[GGA-PBE] K1 Nb2 O6 Sc1 (space group P4/mmm), at p = 20 GPa: a-axis lattice constant = 3.893 Å, unit-cell edge length c = 7.722 Å, density = 5.192 g/cm^3, mean nearest-neighbour (NN) spacing = 2.086 Å, d_min(Sc–first shell) = 2.605 Å, distance from scandium to the furthest atom in its first coordination sphere = 2.753 Å
[r²SCAN] Ag6 Sn1 Zn1 (space group Pmm2), at p = 10 GPa: a-axis lattice constant = 4.607 Å, cell length b = 5.733 Å, unit-cell edge length c = 4.929 Å, density = 10.60 g/cm^3, mean nearest-neighbour (NN) spacing = 2.800 Å, d_min(Ag–first shell) = 2.777 Å
[GGA-PBE] calcite-type VBO3, -1% equibiaxial strain in (0001): a-axis lattice constant = 4.591 Å, unit-cell edge length c = 14.82 Å, density = 4.041 g/cm^3, mean nearest-neighbour (NN) spacing = 1.512 Å, d_min(B–first shell) = 1.383 Å, distance from boron to the furthest atom in its first coordination sphere = 1.383 Å [measured: unstrained VBO3 (R-3c): a = 4.573, c = 14.32 Å (diffraction)]
[GGA-PBEsol] K2MoCl6 (space group Fm-3m): a-axis lattice constant = 9.688 Å, density = 2.826 g/cm^3, mean nearest-neighbour (NN) spacing = 2.600 Å, d_min(Mo–first shell) = 2.364 Å, distance from molybdenum to the furthest atom in its first coordination sphere = 2.364 Å [measured: a = 9.85 Å (K2PtCl6 type)]
[GGA-PBE] Ga9 Ni3 Y2 (space group Cmcm): a-axis lattice constant = 12.85 Å, cell length b = 7.452 Å, unit-cell edge length c = 9.485 Å
[PBE+D3(BJ)] Cr1 O3 (space group Ama2): a-axis lattice constant = 5.749 Å, cell length b = 8.479 Å, unit-cell edge length c = 4.783 Å, density = 2.849 g/cm^3, mean nearest-neighbour (NN) spacing = 1.626 Å, d_min(O–first shell) = 1.581 Å [measured: a = 5.743, b = 8.557, c = 4.789 Å (diffraction, on the paper's own axes), density 2.8 g/cm³]
[GGA-PBEsol] MgCd2ZnSe4 (space group Amm2), -3.6% uniaxial strain along [100]: a-axis lattice constant = 4.044 Å, cell length b = 8.411 Å, unit-cell edge length c = 12.15 Å, density = 5.068 g/cm^3, mean nearest-neighbour (NN) spacing = 2.514 Å, d_min(Cd–first shell) = 2.606 Å
[GGA-PBEsol] Cr1 O4 Ta1 (space group I41md), ISPIN = 1: a-axis lattice constant = 6.581 Å, unit-cell edge length c = 5.725 Å, density = 7.956 g/cm^3, mean nearest-neighbour (NN) spacing = 1.936 Å
[GGA-PBE] Bi5 Mn1 Ti2 V8 (space group I422): a-axis lattice constant = 10.43 Å, unit-cell edge length c = 5.373 Å
[GGA-PBE] perovskite SrVO3, ISPIN = 1: a-axis lattice constant = 3.858 Å, density = 5.393 g/cm^3, mean nearest-neighbour (NN) spacing = 2.089 Å [measured: SrVO3 (Pm-3m): a = 3.84 Å (diffraction)]
[GGA-PBE] α-quartz GeO2 (space group P3221), -1.2% biaxial strain in the (0001) plane: a-axis lattice constant = 5.027 Å, unit-cell edge length c = 5.801 Å, density = 4.106 g/cm^3, mean nearest-neighbour (NN) spacing = 1.765 Å, d_min(O–first shell) = 1.765 Å, distance from oxygen to the furthest atom in its first coordination sphere = 1.771 Å [measured: unstrained GeO2 (hexagonal, P3121): density 4.25 g/cm³ (298 K); unstrained GeO2 (α, quartz type (C8), P3121): a = 4.99, c = 5.65 Å]
[GGA-PBE] N3 Ta1 Ti1 W1 (space group Cm): a-axis lattice constant = 7.562 Å, cell length b = 2.900 Å, unit-cell edge length c = 5.755 Å, density = 12.23 g/cm^3, mean nearest-neighbour (NN) spacing = 2.166 Å, conventional unit cell angle β = 102.1 degrees
[rev-vdW-DF2] Si3C2Ge (space group P3m1), at 0.5 GPa: a-axis lattice constant = 3.027 Å, unit-cell edge length c = 21.00 Å, density = 3.607 g/cm^3, mean nearest-neighbour (NN) spacing = 1.978 Å, d_min(Si–first shell) = 1.861 Å, distance from silicon to the furthest atom in its first coordination sphere = 1.902 Å
[GGA-PBEsol] Ga1 In1 O3 (space group Cm): a-axis lattice constant = 12.52 Å, cell length b = 3.230 Å, unit-cell edge length c = 6.025 Å, density = 6.417 g/cm^3, mean nearest-neighbour (NN) spacing = 1.944 Å, conventional unit cell angle β = 98.96 degrees
[rev-vdW-DF2] C2 Ge1 Si2 (space group R3m), at p = 4.5 GPa: a-axis lattice constant = 2.876 Å, unit-cell edge length c = 51.73 Å, density = 4.110 g/cm^3, mean nearest-neighbour (NN) spacing = 1.896 Å, d_min(Si–first shell) = 1.802 Å, distance from silicon to the furthest atom in its first coordination sphere = 1.955 Å
[rev-vdW-DF2] Mo3 Se4 Te4 W1 (space group Pm), +2.25% equibiaxial strain in (001): a-axis lattice constant = 6.050 Å, cell length b = 3.497 Å, unit-cell edge length c = 13.48 Å, density = 7.561 g/cm^3, mean nearest-neighbour (NN) spacing = 2.620 Å, d_min(W–first shell) = 2.561 Å